First-principles data

At the PET-OMAD-S (machine-learned potential) level, indium phosphide (space group P63/mmc) shows a GH of 22.77 GPa, an E_VRH of 62.14 GPa, an energy relative to zinc blende of 245.3 meV atom⁻¹, a VRH Poisson's ratio of 0.364, an aggregate compressional wave velocity VP of 4.278 km/s and a transverse elastic wave velocity in the polycrystal of 1.975 km/s. In experiments on InP (F-43m), the shear modulus is 34.3 GPa (isotropic average of measured elastic constants), the Young's modulus is 89 GPa, the Poisson's ratio is 0.36, the longitudinal speed of sound is 4.99 km/s and the transverse speed of sound is 3.08 km/s.

According to MACE-MPA-0 (machine-learned potential), SnHfSi2O8 (space group Pmmm) has a GH of 110.9 GPa and an E_VRH of 283.6 GPa.

At the SevenNet-0+D3(BJ) (machine-learned potential) level, YLaAl2O6 (space group P-3m1) shows a GH of 53.08 GPa, an E_VRH of 143.5 GPa, an elastic tensor component C11 of 186.7 GPa, an elastic tensor component C12 of 131.5 GPa, an elastic tensor component C13 of 145.9 GPa and an elastic tensor component C33 of 267.3 GPa.

At the PET-MAD-S 1.6 (machine-learned potential) level, AgCd2InS4 (space group Pmn21) shows a GH of 13.56 GPa, an E_VRH of 37.72 GPa, a VRH Poisson's ratio of 0.391, an aggregate compressional wave velocity VP of 3.978 km/s, a transverse elastic wave velocity in the polycrystal of 1.685 km/s and a Debye temperature from elastic constants of 193.9 K.

According to MACE-MPA-0 (machine-learned potential), platinum has a GH of 49.09 GPa, an E_VRH of 138.2 GPa, an elastic tensor component C11 of 292.8 GPa, an elastic tensor component C12 of 228.8 GPa and an elastic tensor component C44 of 65.46 GPa. In the lab, it shows a shear modulus of 61 GPa (polycrystal, 291 K, pure, cast), a Young's modulus of 173 GPa (fcc), a C11 of 358 GPa (fcc), a C12 of 250.7 GPa (single crystal, 300 K) and a C44 of 76.5 GPa (single crystal, 300 K).

At the PET-OMAD-S (machine-learned potential) level, InGa2P2Bi (space group P3m1) shows a GH of 24.63 GPa, an E_VRH of 64.59 GPa, an elastic tensor component C11 of 91.63 GPa, an elastic tensor component C12 of 41.68 GPa, an elastic tensor component C13 of 34.53 GPa and an elastic tensor component C33 of 108.4 GPa.

According to MACE-MPA-0+D3(BJ) (machine-learned potential), ordered ZnSn0.5Si0.5O3 (space group R3) has a GH of 37.63 GPa, an E_VRH of 104.4 GPa, an elastic tensor component C11 of 314.7 GPa, an elastic tensor component C12 of 143.0 GPa, an elastic tensor component C13 of 77.48 GPa and an elastic tensor component C33 of 216.8 GPa.

According to SevenNet-l3i5 (machine-learned potential), Ba2TiSnO6 (space group Fm-3m) has a GH of 92.43 GPa, an E_VRH of 230.0 GPa, an elastic tensor component C11 of 257.5 GPa, an elastic tensor component C12 of 95.79 GPa, an elastic tensor component C44 of 101.1 GPa and a VRH Poisson's ratio of 0.244.

According to MACE-MPA-0 (machine-learned potential), Ni3Pd (space group C2/m) has a GH of 81.29 GPa, an E_VRH of 213.8 GPa, a VRH Poisson's ratio of 0.315, an aggregate compressional wave velocity VP of 5.576 km/s, a transverse elastic wave velocity in the polycrystal of 2.899 km/s and a Debye temperature from elastic constants of 420.4 K.

At the GFN1-xTB (tight binding) level, wurtzite gallium phosphide shows a GH of 39.10 GPa, an E_VRH of 98.68 GPa, an elastic tensor component C11 of 125.9 GPa, an elastic tensor component C12 of 46.18 GPa, an elastic tensor component C13 of 32.91 GPa and an elastic tensor component C33 of 146.4 GPa. As measured, GaP (F-43m) has a shear modulus of 55.3 GPa (isotropic average of measured elastic constants). As measured, GaP (zincblende, F-43m) has a Young's modulus of 142.9 GPa (isotropic polycrystal average).

According to PET-MAD-S 1.6 (machine-learned potential), ordered Sn0.1Ge0.9 (space group Imm2) has a GH of 34.08 GPa, an E_VRH of 85.32 GPa, a VRH Poisson's ratio of 0.252, a Vickers hardness HV from an empirical formula of 5.146 GPa, an aggregate compressional wave velocity VP of 4.398 km/s and a transverse elastic wave velocity in the polycrystal of 2.534 km/s.

At the SevenNet-0 (machine-learned potential) level, Hf2Zr2NbN5 (space group R3m) shows a GH of 89.87 GPa, an E_VRH of 243.4 GPa, an elastic tensor component C11 of 394.8 GPa, an elastic tensor component C12 of 214.2 GPa, an elastic tensor component C13 of 234.8 GPa and an elastic tensor component C33 of 352.5 GPa.

At the DFT-PBEsol level, Tl2Te5 (space group I4/m) shows a GH of 10.93 GPa, an E_VRH of 27.48 GPa, an elastic tensor component C11 of 38.21 GPa, an elastic tensor component C12 of 5.64 GPa, an elastic tensor component C13 of 9.81 GPa and an elastic tensor component C33 of 44.22 GPa.

At the DFT-PBE level, bismuth oxyselenide (space group I4/mmm) shows a GH of 25.24 GPa, an E_VRH of 68.24 GPa, an elastic tensor component C11 of 148.4 GPa, an elastic tensor component C12 of 67.56 GPa and an elastic tensor component C13 of 39.75 GPa. Measurements on it find a Young's modulus of 59.9 GPa.

According to DFT-PBE, CuAu-ordered GaAlAs2 (space group P-4m2) has a GH of 40.21 GPa, an E_VRH of 99.79 GPa, a VRH Poisson's ratio of 0.241, a Vickers hardness HV from an empirical formula of 6.072 GPa and an aggregate compressional wave velocity VP of 5.218 km/s.

At the MACE-MPA-0 (machine-learned potential) level, Hg6ZnS7 (space group I-4m2) shows a GH of 16.13 GPa, an E_VRH of 43.67 GPa, an elastic tensor component C11 of 77.21 GPa, an elastic tensor component C12 of 26.58 GPa, an elastic tensor component C13 of 44.71 GPa and an elastic tensor component C33 of 62.74 GPa.

According to MACE-MPA-0 (machine-learned potential), ScIn2Ga3N6 (space group P31m) has a GH of 54.02 GPa, an E_VRH of 139.7 GPa, an elastic tensor component C11 of 181.2 GPa, an elastic tensor component C12 of 69.71 GPa, an elastic tensor component C13 of 67.15 GPa and an elastic tensor component C33 of 253.9 GPa.

At the r2SCAN+D3(BJ) level, Sr2Si (space group Fm-3m) (on the lattice of Ca2Si) shows a GH of 19.19 GPa, an E_VRH of 52.16 GPa, an elastic tensor component C11 of 95.54 GPa, an elastic tensor component C12 of 44.59 GPa and an elastic tensor component C44 of 15.86 GPa.

At the MACE-MPA-0 (machine-learned potential) level, Ta3VC2 (space group P63/mmc) shows a GH of 80.38 GPa, an E_VRH of 218.4 GPa, an elastic tensor component C11 of 398.9 GPa, an elastic tensor component C12 of 230.2 GPa, an elastic tensor component C13 of 170.5 GPa and an elastic tensor component C33 of 382.9 GPa.

At the PET-OMat-S (machine-learned potential) level, NiCu2Al5 (space group Pmm2) shows a GH of 36.76 GPa and an E_VRH of 98.96 GPa.

At the PET-OMat-S (machine-learned potential) level, NiBe3 (space group Pm-3m) shows a GH of 78.38 GPa, an E_VRH of 203.1 GPa, an elastic tensor component C11 of 195.3 GPa, an elastic tensor component C12 of 150.9 GPa, an elastic tensor component C44 of 169.3 GPa and a VRH Poisson's ratio of 0.296.

At the MACE-MPA-0 (machine-learned potential) level, Ca4PBiO (space group I4mm) shows a GH of 32.81 GPa, an E_VRH of 79.65 GPa, an elastic tensor component C11 of 87.94 GPa, an elastic tensor component C12 of 32.87 GPa, an elastic tensor component C13 of 20.58 GPa and an elastic tensor component C33 of 93.74 GPa.

According to PET-OMat-S (machine-learned potential), CsCl-type ZrZn has a GH of 38.39 GPa, an E_VRH of 102.6 GPa, an elastic tensor component C11 of 126.8 GPa, an elastic tensor component C12 of 93.19 GPa, an elastic tensor component C44 of 66.03 GPa and a VRH Poisson's ratio of 0.336.

According to SevenNet-0 (machine-learned potential), InGa3Al2N6 (space group P3m1) has a GH of 84.28 GPa, an E_VRH of 217.9 GPa, an elastic tensor component C11 of 293.9 GPa, an elastic tensor component C12 of 127.2 GPa, an elastic tensor component C13 of 103.1 GPa and an elastic tensor component C33 of 321.3 GPa.

According to SevenNet-l3i5 (machine-learned potential), CoRuPt2Ni4 (space group Pmmm) has a GH of 83.01 GPa, an E_VRH of 220.9 GPa, a VRH Poisson's ratio of 0.331, an aggregate compressional wave velocity VP of 5.025 km/s, a transverse elastic wave velocity in the polycrystal of 2.527 km/s and a Debye temperature from elastic constants of 363.2 K.

At the MACE-MPA-0+D3(BJ) (machine-learned potential) level, ordered In0.125Ga0.875Se (space group P3m1) shows a GH of 19.79 GPa, an E_VRH of 49.57 GPa, an elastic tensor component C11 of 83.21 GPa, an elastic tensor component C12 of 26.16 GPa, an elastic tensor component C13 of 12.39 GPa and an elastic tensor component C33 of 47.58 GPa.

According to SevenNet-0 (machine-learned potential), PtHgO2 (space group P21/c) (remark: doubtful: it relaxed to a cell whose proportions differ from the given one's by over 8%) has a GH of 17.46 GPa and an E_VRH of 48.46 GPa.

At the PET-OMat-S (machine-learned potential) level, Ti2PdNiSi2 (space group P21/m) shows a GH of 82.69 GPa and an E_VRH of 212.6 GPa.

At the PET-OMat-S (machine-learned potential) level, LaNdBi2 (space group R-3m) shows a GH of 23.11 GPa, an E_VRH of 59.71 GPa, an elastic tensor component C11 of 77.50 GPa, an elastic tensor component C12 of 26.63 GPa, an elastic tensor component C13 of 39.38 GPa and an elastic tensor component C33 of 65.05 GPa.

According to PET-MAD-S 1.6 (machine-learned potential), Ga4PAs2Sb (space group Pm) has a GH of 40.02 GPa, an E_VRH of 98.82 GPa, a VRH Poisson's ratio of 0.235, a Vickers hardness HV from an empirical formula of 6.042 GPa, an aggregate compressional wave velocity VP of 4.745 km/s and a transverse elastic wave velocity in the polycrystal of 2.793 km/s.

According to MACE-MPA-0 (machine-learned potential), Pb4MgSnTe6 (space group P-3m1) has a GH of 20.50 GPa, an E_VRH of 52.36 GPa, an elastic tensor component C11 of 62.50 GPa, an elastic tensor component C12 of 23.25 GPa, an elastic tensor component C13 of 29.85 GPa and an elastic tensor component C33 of 61.59 GPa.

According to PET-OMat-S (machine-learned potential), Ru3RhN (space group Pm-3m) has a GH of 145.8 GPa, an E_VRH of 371.6 GPa, an elastic tensor component C11 of 509.0 GPa, an elastic tensor component C12 of 158.2 GPa, an elastic tensor component C44 of 128.8 GPa and a VRH Poisson's ratio of 0.275.